crystal & space group & method & remark & result & experiment \\
\hline
Y3GeTe2 & P-3m1 & PET-OMAD-S (machine-learned potential) & - & elastic constant C44 54.01 GPa; Poisson's ratio (Hill average) 0.271; longitudinal speed of sound in a polycrystal 4.258 km/s; transverse speed of sound in a polycrystal 2.388 km/s; elastic Debye temperature 263.7 K & - \\
K₂SrCr₂O₈ & R-3m & PET-OMAD-S (machine-learned potential) & - & elastic constant C44 18.27 GPa; Poisson's ratio (Hill average) 0.300; longitudinal speed of sound in a polycrystal 4.394 km/s; transverse speed of sound in a polycrystal 2.350 km/s; elastic Debye temperature 318.8 K & - \\
BaRu₂BP & I4mm & PET-OMAD-S (machine-learned potential) & - & elastic constant C44 33.79 GPa; Poisson's ratio (Hill average) 0.255; longitudinal speed of sound in a polycrystal 4.795 km/s; transverse speed of sound in a polycrystal 2.751 km/s; elastic Debye temperature 345.3 K & - \\
CrTiSiN & R3m & PET-OMat-S (machine-learned potential) & - & elastic constant C44 15.49 GPa; Poisson's ratio (Hill average) 0.431; longitudinal speed of sound in a polycrystal 6.176 km/s; transverse speed of sound in a polycrystal 2.156 km/s; elastic Debye temperature 321.4 K & - \\
ZnIn₂SnSb₄ & I-42m & PET-MAD-S 1.6 (machine-learned potential) & - & elastic constant C44 29.49 GPa; Poisson's ratio (Hill average) 0.282; longitudinal speed of sound in a polycrystal 3.567 km/s; transverse speed of sound in a polycrystal 1.965 km/s; elastic Debye temperature 202.9 K & - \\
WPt2Ni & I4/mmm & MACE-MPA-0 (machine-learned potential) & - & elastic constant C44 136.1 GPa; Poisson's ratio (Hill average) 0.329; longitudinal speed of sound in a polycrystal 5.010 km/s; transverse speed of sound in a polycrystal 2.528 km/s; elastic Debye temperature 346.5 K & - \\
CrFeCo₂ & I-4m2 & MACE-MPA-0 (machine-learned potential) & - & elastic constant C44 137.7 GPa; Poisson's ratio (Hill average) 0.290; longitudinal speed of sound in a polycrystal 5.718 km/s; transverse speed of sound in a polycrystal 3.109 km/s; elastic Debye temperature 465.4 K & - \\
Al₂SiSe & I-42d & SevenNet-l3i5 (machine-learned potential) & - & elastic constant C44 23.61 GPa; Poisson's ratio (Hill average) 0.343; longitudinal speed of sound in a polycrystal 5.621 km/s; transverse speed of sound in a polycrystal 2.749 km/s; elastic Debye temperature 318.2 K & - \\
Sc₄Ag₂InAl & R-3m & PET-OMat-S (machine-learned potential) & - & elastic constant C44 27.52 GPa; Poisson's ratio (Hill average) 0.314; longitudinal speed of sound in a polycrystal 4.685 km/s; transverse speed of sound in a polycrystal 2.438 km/s; elastic Debye temperature 294.6 K & - \\
AuSn₅P₄ & I4/mmm & PET-MAD-S 1.6 (machine-learned potential) & - & elastic constant C44 22.96 GPa; Poisson's ratio (Hill average) 0.309; longitudinal speed of sound in a polycrystal 4.106 km/s; transverse speed of sound in a polycrystal 2.157 km/s; elastic Debye temperature 257.1 K & - \\
Zr₆MnSn₂ & P-62m & PET-OMat-S (machine-learned potential) & - & elastic constant C44 64.63 GPa; Poisson's ratio (Hill average) 0.292; longitudinal speed of sound in a polycrystal 4.850 km/s; transverse speed of sound in a polycrystal 2.629 km/s; elastic Debye temperature 313.8 K & - \\
Ga4AlN2As3 & R3m & PET-OMAD-S (machine-learned potential) & - & elastic constant C44 38.07 GPa; Poisson's ratio (Hill average) 0.315; Vickers hardness (empirical estimate) 5.823 GPa; longitudinal speed of sound in a polycrystal 5.202 km/s; transverse speed of sound in a polycrystal 2.705 km/s; elastic Debye temperature 346.5 K & - \\
Ta4WMo5 & P4/mmm & MACE-MPA-0 (machine-learned potential) & - & elastic constant C44 64.41 GPa; Poisson's ratio (Hill average) 0.354; longitudinal speed of sound in a polycrystal 5.482 km/s; transverse speed of sound in a polycrystal 2.609 km/s; elastic Debye temperature 342.1 K & - \\
SrVZnF₆ & P312 & PET-OMat-S (machine-learned potential) & - & elastic constant C44 36.10 GPa; Poisson's ratio (Hill average) 0.329; longitudinal speed of sound in a polycrystal 5.060 km/s; transverse speed of sound in a polycrystal 2.556 km/s; elastic Debye temperature 344.2 K & - \\
LaFe₂Si & R3m & PET-OMat-S (machine-learned potential) & - & elastic constant C44 29.51 GPa; Poisson's ratio (Hill average) 0.294; longitudinal speed of sound in a polycrystal 4.686 km/s; transverse speed of sound in a polycrystal 2.532 km/s; elastic Debye temperature 320.1 K & - \\
Y3Pt2AuZn3 & P-62m & MACE-MPA-0 (machine-learned potential) & - & elastic constant C44 44.50 GPa; Poisson's ratio (Hill average) 0.333; longitudinal speed of sound in a polycrystal 3.713 km/s; transverse speed of sound in a polycrystal 1.857 km/s; elastic Debye temperature 226.9 K & - \\
Hf₂Pt₂InSb & I-42d & PET-OMat-S+D3(BJ) (machine-learned potential) & - & elastic constant C44 75.16 GPa; Poisson's ratio (Hill average) 0.302; longitudinal speed of sound in a polycrystal 4.292 km/s; transverse speed of sound in a polycrystal 2.288 km/s; elastic Debye temperature 275.9 K & - \\
WC-type niobium nitride & P-6m2 & SevenNet-0 (machine-learned potential) & - & elastic constant C44 144.2 GPa; Poisson's ratio (Hill average) 0.292; longitudinal speed of sound in a polycrystal 8.055 km/s; transverse speed of sound in a polycrystal 4.363 km/s; elastic Debye temperature 650.0 K & NbN (hexagonal epsilon-NbN, P63/mmc): Poisson's ratio = 0.272 (ceramic, 300 K, ultrasonic interferometry), longitudinal speed of sound = 8.77 km/s (ceramic, 300 K, ultrasonic interferometry), transverse speed of sound = 4.91 km/s (ceramic, 300 K, ultrasonic interferometry); NbN (phase not stated): Debye temperature = 309 K \\
Rb₂KTaNb₂O₉ & P3m1 & GGA-PBEsol & - & elastic constant C44 28.83 GPa; highest zone-centre vibration of the computed cell 861.7 cm⁻¹; energy of mixing from Rb2KNb3O9 and Rb2KTa3O9 in the P3m1 structure 2.261 meV/atom; Poisson's ratio (Hill average) 0.371; longitudinal speed of sound in a polycrystal 5.319 km/s; transverse speed of sound in a polycrystal 2.408 km/s & - \\
ZnGa2SiAs4 & I-42m & SevenNet-0+D3(BJ) (machine-learned potential) & - & elastic constant C44 28.25 GPa; Poisson's ratio (Hill average) 0.345; longitudinal speed of sound in a polycrystal 4.339 km/s; transverse speed of sound in a polycrystal 2.109 km/s; elastic Debye temperature 250.8 K & - \\
Zr3Ti2Zn & P4/mmm & PET-MAD-S 1.6 (machine-learned potential) & - & elastic constant C44 53.02 GPa; Poisson's ratio (Hill average) 0.360; longitudinal speed of sound in a polycrystal 4.515 km/s; transverse speed of sound in a polycrystal 2.112 km/s; elastic Debye temperature 261.4 K & - \\
MgZr₄Cu & P4/mmm & MACE-MPA-0 (machine-learned potential) & - & elastic constant C44 51.03 GPa; Poisson's ratio (Hill average) 0.293; longitudinal speed of sound in a polycrystal 4.379 km/s; transverse speed of sound in a polycrystal 2.369 km/s; elastic Debye temperature 283.9 K & - \\
TaPd8 & I4/mmm & PET-MAD-S 1.6 (machine-learned potential) & - & elastic constant C44 80.82 GPa; Poisson's ratio (Hill average) 0.337; longitudinal speed of sound in a polycrystal 4.456 km/s; transverse speed of sound in a polycrystal 2.208 km/s; elastic Debye temperature 298.3 K & - \\
Co₂CuAl₃ & P4/mmm & r2SCAN meta-GGA & - & elastic constant C44 142.9 GPa; Poisson's ratio (Hill average) 0.242; longitudinal speed of sound in a polycrystal 7.177 km/s; transverse speed of sound in a polycrystal 4.188 km/s; elastic Debye temperature 607.6 K & - \\
AgTaN₂ & I-42d & PET-OMAD-S (machine-learned potential) & - & elastic constant C44 23.59 GPa; highest zone-centre vibration of the computed cell 907.4 cm⁻¹; Poisson's ratio (Hill average) 0.415; longitudinal speed of sound in a polycrystal 4.286 km/s; transverse speed of sound in a polycrystal 1.632 km/s; elastic Debye temperature 226.7 K & - \\
SrMnF₆ & R-3m & GGA-PBEsol & - & elastic constant C44 26.98 GPa; largest spin moment on one atom 2.478 μB; Poisson's ratio (Hill average) 0.342; longitudinal speed of sound in a polycrystal 4.603 km/s; transverse speed of sound in a polycrystal 2.256 km/s; elastic Debye temperature 326.6 K & - \\
ordered Hg₀.₇₅Zn₀.₂₅Se & I-42m & PET-MAD-S 1.6 (machine-learned potential) & - & elastic constant C44 24.38 GPa; Poisson's ratio (Hill average) 0.349; longitudinal speed of sound in a polycrystal 3.140 km/s; transverse speed of sound in a polycrystal 1.510 km/s; elastic Debye temperature 166.9 K & - \\
NiIn₃ & P4₂/mnm & SevenNet-0 (machine-learned potential) & - & elastic constant C44 9.89 GPa; Poisson's ratio (Hill average) 0.430; longitudinal speed of sound in a polycrystal 3.279 km/s; transverse speed of sound in a polycrystal 1.147 km/s; elastic Debye temperature 139.1 K & - \\
V₄MoRh₅ & P4/mmm & PET-OMat-S (machine-learned potential) & - & elastic constant C44 134.1 GPa; Poisson's ratio (Hill average) 0.303 & - \\
Rb2OsCl4Br2 & I4/mmm & SevenNet-l3i5 (machine-learned potential) & - & elastic constant C44 4.99 GPa; Poisson's ratio (Hill average) 0.324; longitudinal speed of sound in a polycrystal 1.969 km/s; transverse speed of sound in a polycrystal 1.006 km/s; elastic Debye temperature 106.0 K & - \\
V₂CoNiSi₂ & R-3m & PET-OMat-S (machine-learned potential) & doubtful: it relaxed to a cell whose proportions differ from the given one's by over 8% & elastic constant C44 79.79 GPa; Poisson's ratio (Hill average) 0.355; longitudinal speed of sound in a polycrystal 6.479 km/s; transverse speed of sound in a polycrystal 3.074 km/s; elastic Debye temperature 430.0 K & - \\
CsNa2TaS4 & I-42m & MACE-MPA-0 (machine-learned potential) & - & elastic constant C44 9.13 GPa; Poisson's ratio (Hill average) 0.309; longitudinal speed of sound in a polycrystal 3.193 km/s; transverse speed of sound in a polycrystal 1.678 km/s; elastic Debye temperature 178.3 K & - \\